{"compound": "La₃Mn₄Sn₄", "space_group": "#71", "method": "r2SCAN meta-GGA", "calculated band gap [eV]": 0.00}
{"compound": "Pm₂MgO₄", "space_group": "#55", "method": "r2SCAN meta-GGA", "atomic volume [A^3/atom]": 13.4}
{"compound": "TiGeSiO6", "space_group": "I212121", "method": "HSE06 hybrid DFT", "calculated band gap [eV]": 5.94}
{"compound": "CsHf₂Se₆", "space_group": "#71", "method": "HSE06 hybrid DFT", "E_f [eV/atom]": -1.27}
{"compound": "LaNi₂Sn₂", "space_group": "#11", "method": "DFT (PBE)", "formation energy with respect to competing phases [meV/atom]": -22}
{"compound": "Pb₂CuFeO₄", "space_group": "#14", "method": "a learned potential, which relaxed it where DFT didn't", "MLIP-optimized volume [A^3/atom]": 14.23, "formation energy from geometry optimization with a machine learning interatomic potential alone [eV/atom]": -1.188, "ML-potential energy above competing phases at the potential's own optimised structure [meV/atom]": 35}
{"compound": "NaEuTi₂O₆", "space_group": "#8", "method": "the Hubbard-I limit (on PBEsol, with multiplets scaled to measurement)", "mean lanthanide oxidation state in the Hubbard-I limit": 3, "CT energy (filled bands → 4f) [eV]": 2.66}
{"compound": "La₃Ag₃As₄", "space_group": "#166", "method": "r2SCAN+rVV10", "E_f [eV/atom]": -1.08}